DFT results

compound & space group & system & functional & remark & highest Γ-point phonon frequency [1/cm] & observed \\
\hline
In2GaAlP4 & Cm & -3% biaxial strain in the (001) plane, other dimensions held & GGA-PBEsol & without LO-TO splitting & 465 & - \\
CdMg3SeTe3 & Pmm2 & - & GGA-PBEsol & without LO-TO splitting & 276 & - \\
CaZrO3 & P3m1 & -2% biaxial strain in the (0001) plane & DFT-LDA & without LO-TO splitting & 626 & - \\
CaSrRu2O6 & Imm2 & - & SevenNet-l3i5 (machine-learned potential) & without LO-TO splitting & 560 & - \\
layered LiCoO2 & - & - & SevenNet-0 (machine-learned potential) & without LO-TO splitting & 503 & highest zone-centre phonon = 595 cm⁻¹ (rhombohedral layered, Raman spectroscopy) \\
Pb2HgSeTe2 & I4mm & - & PET-OMat-S (machine-learned potential) & without LO-TO splitting & 117 & - \\
CdHg3S3Te & Pmm2 & - & PET-OMat-S (machine-learned potential) & without LO-TO splitting & 186 & - \\
K5RbS6 & Amm2 & -4.5% biaxial strain in the (100) plane & GGA-PBE & without LO-TO splitting & 477 & - \\
B3N2P & P63/mmc & - & rVV10 & without LO-TO splitting & 1519 & - \\
Ca2H2ClBr & P4mm & - & optB88-vdW & without LO-TO splitting & 1033 & - \\
Mg3ZnO4 & Pmm2 & -0.75% biaxial strain in the (010) plane & GGA-PBEsol & without LO-TO splitting & 560 & - \\
TiHfSe4 & Imma & - & GGA-PBE & without LO-TO splitting & 268 & - \\
VWC2 & Pmm2 & - & PET-MAD-S 1.6 (machine-learned potential) & without LO-TO splitting & 619 & - \\
Fe3Co2Cu7 & P-4m2 & - & MACE-MPA-0 (machine-learned potential) & without LO-TO splitting & 246 & - \\
InN & - & - & r2SCAN+D3(BJ) & without LO-TO splitting & 580 & InN (F-43m): highest zone-centre phonon = 457 cm⁻¹ (film, Raman scattering) \\
CuAu-ordered Ga2SbAs & P-4m2 & +2.25% biaxial strain in the (100) plane & GGA-PBEsol & without LO-TO splitting & 237 & - \\
cubic ReO3 & Pm-3m & - & GGA-PBEsol & without LO-TO splitting & 719 & - \\
CaCuFe4O8 & R3m & - & PET-OMat-S (machine-learned potential) & without LO-TO splitting & 634 & - \\
Ga2CS & P3m1 & +3% biaxial strain in the (0001) plane & DFT-LDA & without LO-TO splitting & 640 & - \\
Hf2ZrTaO8 & Amm2 & - & MACE-MPA-0 (machine-learned potential) & without LO-TO splitting & 652 & - \\
HgZnTe2 & P-4m2 & -1.5% uniaxial strain along [110] & PBE+D4 & without LO-TO splitting & 146 & - \\
calcite-type NaNO3 & - & -0.75% biaxial strain in the (0001) plane & GGA-PBEsol & without LO-TO splitting & 1413 & NaNO3 (R-3c): highest zone-centre phonon = 1384 cm⁻¹ (powder, film, micro-Raman) \\
HfSiO4 & P-6m2 & -2% biaxial strain in the (10-10) plane & r²SCAN & without LO-TO splitting & 1229 & unstrained HfSiO4 (I41/amd): highest zone-centre phonon = 1022 cm⁻¹ (powder, Raman spectroscopy) \\
Nb6PbGe & P-6m2 & - & SevenNet-0 (machine-learned potential) & without LO-TO splitting & 183 & - \\